DFT results

At the GGA-PBEsol level, zircon-type LuPO4 in I41/amd shows a lattice constant a of 6.795 Å, a lattice constant c of 5.952 Å, a density of 6.524 g/cm³, a mean distance to the nearest neighbour of 1.665 Å and a mean distance from Lu to its 8 nearest neighbours of 2.295 Å. As measured, it has a = 6.798, c = 5.961 Å (zircon) and a density of 6.5 g/cm³ (single crystal, Ce-activated).

According to GGA-PBEsol, ScInN2 in R-3m, no. 166 has a lattice constant a of 3.231 Å, a lattice constant c of 31.36 Å, a density of 6.599 g/cm³ and a mean distance to the nearest neighbour of 2.264 Å.

According to GGA-PBEsol, Ga-I (uniaxial strain ε = +1% along [100]) (remark: doubtful: the k-mesh, or the interpolation on it, may be too coarse) has a lattice constant a of 4.573 Å, a lattice constant b of 7.566 Å and a lattice constant c of 4.434 Å. Measurements on Ga (A11, Cmce) find a = 4.52 Å (293 K, on the paper's own axes).

According to GGA-PBEsol, TlSbTe2 in R-3m, no. 166 has a lattice constant a of 4.419 Å, a lattice constant c of 22.98 Å, a density of 7.451 g/cm³ and a mean distance to the nearest neighbour of 3.133 Å. In experiments on it, a = 4.439, c = 23.2 Å (F5_1) and the density is 7.34 g/cm³ (X-ray density).

At the GGA-PBEsol level, hexagonal ZnS (uniaxial strain ε = -1% along [0001]) shows a lattice constant a of 3.793 Å, a lattice constant c of 6.149 Å, a density of 4.223 g/cm³, a mean distance to the nearest neighbour of 2.315 Å, a shortest distance from S to its first shell of neighbours of 2.315 Å and a longest distance from S to its first shell of neighbours of 2.318 Å. In experiments on unstrained ZnS (hexagonal, P63mc), a = 3.82, c = 6.26 Å. In experiments on unstrained ZnS (wurtzite 2H, P63mc), the density is 4.084 g/cm³ (X-ray density).

According to GGA-PBEsol, CsAu in Pm-3m, no. 221 has a lattice constant a of 4.148 Å, a density of 7.676 g/cm³, a mean distance to the nearest neighbour of 3.592 Å, a shortest distance from Cs to its first shell of neighbours of 3.592 Å and a longest distance from Cs to its first shell of neighbours of 3.592 Å. In the lab, it shows a = 4.262 Å (diffraction) and a density of 7.065 g/cm³ (CsCl type).

At the GGA-PBEsol level, IrPtAl2 in P4/mmm shows a lattice constant a of 2.869 Å, a lattice constant c of 6.752 Å, a density of 13.19 g/cm³ and a mean distance to the nearest neighbour of 2.615 Å.

At the GGA-PBEsol level, wurtzite BP in P6_3mc, no. 186 (at 1.5 GPa) shows a lattice constant a of 3.174 Å, a lattice constant c of 5.265 Å, a density of 3.022 g/cm³, a mean distance to the nearest neighbour of 1.949 Å, a shortest distance from B to its first shell of neighbours of 1.949 Å and a longest distance from B to its first shell of neighbours of 1.969 Å. In experiments on BP (sphalerite, F-43m) at ambient pressure, the density is 2.9 g/cm³ (low-temperature form).

According to GGA-PBEsol, cooperite (PtS) (uniaxial strain ε = +1% along [001]) has a lattice constant a of 3.453 Å, a lattice constant c of 6.127 Å, a density of 10.33 g/cm³, a mean distance to the nearest neighbour of 2.308 Å, a shortest distance from S to its first shell of neighbours of 2.308 Å and a longest distance from S to its first shell of neighbours of 2.308 Å. Experimentally, unstrained PtS (P42/mmc) has a density of 10.04 g/cm³ (298 K). Experimentally, unstrained PtS (tetragonal, P42/mmc) has a = 3.477 Å.

According to GGA-PBEsol, rhombohedral KNbO3 in R3m, no. 160 (-0.75% equibiaxial strain in (0001)) has a lattice constant a of 5.614 Å, a lattice constant c of 6.979 Å, a density of 4.707 g/cm³, a mean distance to the nearest neighbour of 2.074 Å, a shortest distance from O to its first shell of neighbours of 1.903 Å and a longest distance from O to its first shell of neighbours of 2.096 Å. Measurements on unstrained KNbO3 (rhombic, Amm2) find a density of 4.64 g/cm³.

At the GGA-PBEsol level, Al in Fm-3m (at 15 GPa) shows a lattice constant a of 3.839 Å, a density of 3.167 g/cm³, a mean distance to the nearest neighbour of 2.715 Å, a shortest distance from Al to its first shell of neighbours of 2.715 Å, a longest distance from Al to its first shell of neighbours of 2.715 Å and a change in volume of -12.53 %. In experiments on Al (face-centered cubic, Fm-3m) at ambient pressure, a = 4.05 Å. In experiments on Al (fcc, Fm-3m) at ambient pressure, the density is 2.7 g/cm³.

According to GGA-PBEsol, Ni2Ga3 in P-3m1, no. 164 has a lattice constant a of 4.009 Å, a lattice constant c of 4.849 Å, a density of 8.036 g/cm³ and a mean distance to the nearest neighbour of 2.415 Å. Measurements on it find a = 4.06, c = 4.9 Å (D5_13 type).

According to GGA-PBEsol, delafossite ScCuO2 in R-3m, no. 166 (at 2.5 GPa) has a lattice constant a of 3.183 Å, a lattice constant c of 16.95 Å, a density of 4.707 g/cm³, a mean distance to the nearest neighbour of 1.882 Å, a shortest distance from Cu to its first shell of neighbours of 1.810 Å and a longest distance from Cu to its first shell of neighbours of 1.810 Å. As measured, ScCuO2 (R-3m) at ambient pressure has a = 3.216, c = 17.089 Å (diffraction).

At the GGA-PBEsol level, beta-brass (CuZn) in Pm-3m (at 8 GPa) shows a lattice constant a of 2.860 Å, a density of 9.152 g/cm³, a mean distance to the nearest neighbour of 2.477 Å, a shortest distance from Zn to its first shell of neighbours of 2.477 Å, a longest distance from Zn to its first shell of neighbours of 2.477 Å and a change in volume of -5.019 %. Experiment gives CuZn (zhanghengite, Pm-3m) at ambient pressure a density of 8.32 g/cm³ (calculated from X-ray cell). Experiment gives CuZn (β-brass, CsCl type, Pm-3m) at ambient pressure a = 2.94 Å (298 K).

At the GGA-PBEsol level, famatinite Cu3SbS4 in I-42m, no. 121 shows a lattice constant a of 5.339 Å, a lattice constant c of 10.63 Å, a density of 4.827 g/cm³, a mean distance to the nearest neighbour of 2.286 Å, a shortest distance from Cu to its first shell of neighbours of 2.260 Å and a longest distance from Cu to its first shell of neighbours of 2.263 Å. Measurements on it find a = 5.38, c = 10.76 Å (famatinite) and a density of 4.57 g/cm³ (famatinite).

According to GGA-PBEsol, delafossite AgInO2 in R-3m, no. 166 (-0.5% equibiaxial strain in (0001)) has a lattice constant a of 3.258 Å, a lattice constant c of 18.88 Å, a density of 7.308 g/cm³, a mean distance to the nearest neighbour of 2.092 Å, a shortest distance from Ag to its first shell of neighbours of 2.067 Å and a longest distance from Ag to its first shell of neighbours of 2.067 Å. In experiments on unstrained AgInO2 (3-layer polytype, R-3m), a = 3.276, c = 18.875 Å (powder X-ray diffraction).

At the GGA-PBEsol level, TaGa3 in I4/mmm, no. 139 (+1.2% equibiaxial strain in (001)) shows a lattice constant a of 3.822 Å, a lattice constant c of 8.582 Å, a density of 10.34 g/cm³, a mean distance to the nearest neighbour of 2.702 Å, a shortest distance from Ta to its first shell of neighbours of 2.702 Å and a longest distance from Ta to its first shell of neighbours of 2.873 Å. In experiments on unstrained TaGa3 (I4/mmm), a = 3.79, c = 8.94 Å (diffraction).

At the GGA-PBEsol level, CdZnSSe in P3m1 shows a lattice constant a of 4.047 Å, a lattice constant c of 6.650 Å, a density of 5.085 g/cm³ and a mean distance to the nearest neighbour of 2.402 Å.

According to GGA-PBEsol, zinc-blende CdTe in F-43m has a lattice constant a of 6.503 Å, a density of 5.798 g/cm³, a mean distance to the nearest neighbour of 2.816 Å and a mean distance from Cd to its 4 nearest neighbours of 2.816 Å. Measurements on it find a = 6.48 Å (β, cubic) and a density of 5.87 g/cm³ (cubic, 300 K).

According to GGA-PBEsol, GaAl2BN4 in I-42m has a lattice constant a of 4.243 Å, a lattice constant c of 8.319 Å, a density of 4.224 g/cm³, a mean distance to the nearest neighbour of 1.722 Å, a shortest distance from Ga to its first shell of neighbours of 1.972 Å and a longest distance from Ga to its first shell of neighbours of 1.972 Å.

According to GGA-PBEsol, Ni3AgIn2 in P-6m2 has a lattice constant a of 5.113 Å, a lattice constant c of 4.324 Å, a density of 8.713 g/cm³ and a mean distance to the nearest neighbour of 2.568 Å.

At the GGA-PBEsol level, A-type La2O3 (+1.2% equibiaxial strain in (0001)) shows a lattice constant a of 3.951 Å, a lattice constant c of 5.941 Å, a density of 6.734 g/cm³, a mean distance to the nearest neighbour of 2.436 Å, a shortest distance from O to its first shell of neighbours of 2.368 Å and a longest distance from O to its first shell of neighbours of 2.705 Å. In the lab, unstrained La2O3 (La2O3 type (D5_2), P-3m1) shows a = 3.93, c = 6.11 Å. In the lab, unstrained La2O3 (hexagonal La2O3 type, P-3m1) shows a density of 6.57 g/cm³ (X-ray density from lattice constants, X-ray diffraction).

At the GGA-PBEsol level, perovskite-type YRh3B in Pm-3m, no. 221 shows a lattice constant a of 4.149 Å, a density of 9.494 g/cm³ and a mean distance to the nearest neighbour of 2.247 Å. Experimentally, YRh3B (Pm-3m) has a = 4.164 Å (diffraction).

According to GGA-PBEsol, B2NP in I-42d has a lattice constant a of 4.105 Å, a lattice constant c of 8.071 Å, a density of 3.253 g/cm³, a mean distance to the nearest neighbour of 1.705 Å, a shortest distance from N to its first shell of neighbours of 1.630 Å and a longest distance from N to its first shell of neighbours of 1.630 Å.